Calculated properties

| Compound | Space group | experiment | Method | Remark | Volume per atom [Å3/atom] |
|---|---|---|---|---|---|
| PoGa$_2$Se$_4$ | I4/m, tetragonal | - | LDA | - | 25 |
| CuInSnTe3Se | P1 | - | PET-MAD-S 1.6+D3(BJ) (machine-learned potential) | - | 31 |
| tetragonal yttrium orthoniobate | I4$_1$/a, tetragonal | YNbO4 (C2/c): volume = 12.22 Å³/atom (diffraction) | SevenNet-0 (machine-learned potential) | - | 13 |
| Mg$_4$K$_2$Cs$_2$Sb$_3$As | I4mm, tetragonal | - | HSE06 | - | 34 |
| Ru$_5$NbTi$_4$ | P4/mmm, tetragonal | - | PBEsol | - | 14 |
| PtTa$_2$ | I4/mcm, tetragonal | - | PBEsol | - | 17 |
| CdZr$_2$Mg$_2$ | I4/mmm, tetragonal | - | SG4 | - | 21 |
| WS$_2$O | Cmme, orthorhombic | - | PET-OMAD-S (machine-learned potential) | doubtful: it relaxed to a cell whose proportions differ from the given one's by over 8% | 22 |
| Ag3VS3Se | R3m | - | LDA | - | 24 |
| ScZr5N6 | C2/m | - | r2SCAN | - | 12 |
| CaFeO3 | Pnma | - | r2SCAN | - | 11 |
| HgCdSe$_2$ | Cm, monoclinic | - | Stillinger-Weber (force field) | - | 28 |